Computed values

Ta4V9 (R-3m) / r2SCAN meta-GGA / ΔHf -0.06 eV atom⁻¹
Sc₂S₃(1 0 3) surface (Fddd, #70) / r2SCAN meta-GGA / surface energy 0.56 J/m^2
Cd₅Te₄S (R3m, #160) / r²SCAN+rVV10 / average volume per atom 32.6 Å^3/atom
Mg₆GeO₈ (Fm3̄m, #225) / r²SCAN+U, scaled to measurement / Mn²⁺ emission energy (r2SCAN+U) 1.68 eV
Fe₅Na₃O₉(0 1 0) surface (C2/c, #15) / r²SCAN+rVV10 / ionisation energy 4.86 eV
TaFeSr₂O₆ (C2/m, #12) / HSE06 hybrid DFT / calculated minimum direct energy gap 3.67 eV; vs observed: TaFeSr2O6 (alloy, Pnma): band gap = 2.08 eV (nanostructure, diffuse reflectance)
WMn₃O₆ (R3̄, #148) / r2SCAN meta-GGA / bulk modulus B0 137 GPa
scheelite-type WBaO₄ / HSE06 hybrid DFT / minimum direct CB1–CB2 splitting near the CBM (HSE06, up to 5 eV) 0.00 eV
V₃Sn₅O₁₂F (P6₃/m, #176) / HSE06 hybrid DFT / calculated energy band gap 3.18 eV
Mg2Ni4C (Fd-3m) / r2SCAN meta-GGA / bulk modulus B0 146 GPa
Zn₂CdO₃ (Cmc2₁, #36) / r2SCAN meta-GGA / magnetic moment 0.00 Bohr magnetons per atom
AlNbIr₂(2 1 3) surface (I4/mmm, #139) / r2SCAN meta-GGA / work function φ 4.61 eV
GeW₇Si₁₆O₄₈ (C2, #5) / r²SCAN+U / average volume per atom 12.1 Å^3/atom
ZnTa₄B(2 1 1) surface (P4/mcc, #124) / r2SCAN meta-GGA / work function φ 4.48 eV
BeO (F4̄3m, #216) / HSE06 hybrid DFT / calculated energy band gap 8.67 eV; vs observed: BeO (P63mc): band gap = 10.6 eV
orthorhombic GeS (Pnma) / rev-vdW-DF2 / magnetic moment 0.00 Bohr magnetons per atom